| Crystal | Symmetry | Theory | Result | measured |
|---|---|---|---|---|
| Tl2CdSiS4 | I-42m | r²SCAN | elastic stiffness constant C<sub>13</sub> 17.21 GPa; elastic stiffness constant C<sub>33</sub> 99.62 GPa; elastic stiffness constant C<sub>44</sub> 7.20 GPa; Hill-averaged Poisson ratio 0.338; v<sub>L</sub> (polycrystal) 2.960 km/s; speed of sound (shear waves, polycrystal) 1.464 km/s | - |
| ZnCd<sub>2</sub>MgTe<sub>4</sub> | P-42m | GAM | elastic stiffness constant C<sub>13</sub> 24.37 GPa; elastic stiffness constant C<sub>33</sub> 42.70 GPa; elastic stiffness constant C<sub>44</sub> 19.27 GPa; Hill-averaged Poisson ratio 0.297; v<sub>L</sub> (polycrystal) 3.235 km/s; speed of sound (shear waves, polycrystal) 1.738 km/s | - |
| LaSb<sub>2</sub>O<sub>4</sub>Cl | P4/mmm | r²SCAN | elastic stiffness constant C<sub>13</sub> 33.53 GPa; elastic stiffness constant C<sub>33</sub> 97.21 GPa; elastic stiffness constant C<sub>44</sub> 9.71 GPa; Hill-averaged Poisson ratio 0.327 | - |
| WC-type tantalum carbide | - | r²SCAN | elastic stiffness constant C<sub>13</sub> 139.0 GPa; elastic stiffness constant C<sub>33</sub> 786.1 GPa; elastic stiffness constant C<sub>44</sub> 74.04 GPa; Hill-averaged Poisson ratio 0.301; v<sub>L</sub> (polycrystal) 5.937 km/s; speed of sound (shear waves, polycrystal) 3.165 km/s | TaC (face centered cubic, Fm-3m): Poisson's ratio 0.24 |
| ScB<sub>4</sub>As<sub>5</sub> | I-4 | GFN1-xTB (tight binding) | elastic stiffness constant C<sub>13</sub> 116.8 GPa; elastic stiffness constant C<sub>33</sub> 242.2 GPa; elastic stiffness constant C<sub>44</sub> 27.01 GPa; Hill-averaged Poisson ratio 0.396; v<sub>L</sub> (polycrystal) 5.719 km/s; speed of sound (shear waves, polycrystal) 2.371 km/s | - |
| LaHAt2 | #160 | r2SCAN+D3(BJ) | elastic stiffness constant C<sub>13</sub> 7.07 GPa; elastic stiffness constant C<sub>33</sub> 29.78 GPa; elastic stiffness constant C<sub>44</sub> 6.55 GPa; Hill-averaged Poisson ratio 0.249 | - |
| ZnCo<sub>2</sub>W | P4/mmm | r²SCAN | elastic stiffness constant C<sub>13</sub> 183.4 GPa; elastic stiffness constant C<sub>33</sub> 290.3 GPa; elastic stiffness constant C<sub>44</sub> 157.0 GPa; Hill-averaged Poisson ratio 0.293; v<sub>L</sub> (polycrystal) 5.504 km/s; speed of sound (shear waves, polycrystal) 2.977 km/s | - |
| ZnLiBN<sub>2</sub> | I-4m2 | AM05+U | elastic stiffness constant C<sub>13</sub> 77.97 GPa; elastic stiffness constant C<sub>33</sub> 234.7 GPa; elastic stiffness constant C<sub>44</sub> 13.03 GPa; Hill-averaged Poisson ratio 0.361; v<sub>L</sub> (polycrystal) 6.541 km/s; speed of sound (shear waves, polycrystal) 3.054 km/s | - |
| LaGdNi4Ga2 | P-6m2 | GGA-PBEsol | elastic stiffness constant C<sub>13</sub> 56.47 GPa; elastic stiffness constant C<sub>33</sub> 109.9 GPa; elastic stiffness constant C<sub>44</sub> 26.68 GPa; highest spin magnetic moment among all atomic sites 6.895 μB; Hill-averaged Poisson ratio 0.320; v<sub>L</sub> (polycrystal) 4.178 km/s | - |
| Y$_{2}$MnNi$_{4}$Sb$_{3}$ | P$\bar{4}$m2, no. 115 | GGA-PBEsol | elastic stiffness constant C<sub>13</sub> 105.0 GPa; elastic stiffness constant C<sub>33</sub> 161.6 GPa; elastic stiffness constant C<sub>44</sub> 25.04 GPa; highest spin magnetic moment among all atomic sites 3.409 μB; Hill-averaged Poisson ratio 0.374; v<sub>L</sub> (polycrystal) 4.567 km/s | - |
| CO<sub>2</sub> (carbon dioxide) | P4<sub>2</sub>/mnm | HSE06+D3 | elastic stiffness constant C<sub>13</sub> 5.40 GPa; elastic stiffness constant C<sub>33</sub> 11.08 GPa; elastic stiffness constant C<sub>44</sub> 6.40 GPa; Hill-averaged Poisson ratio 0.306 | CO2 (Pa-3): Poisson's ratio 0.26 (80 K) |
| Hg2Zn3S4Se | I-4m2 | GGA-PBEsol | elastic stiffness constant C<sub>13</sub> 59.16 GPa; elastic stiffness constant C<sub>33</sub> 89.07 GPa; elastic stiffness constant C<sub>44</sub> 33.83 GPa; Hill-averaged Poisson ratio 0.342; v<sub>L</sub> (polycrystal) 4.087 km/s; speed of sound (shear waves, polycrystal) 2.002 km/s | - |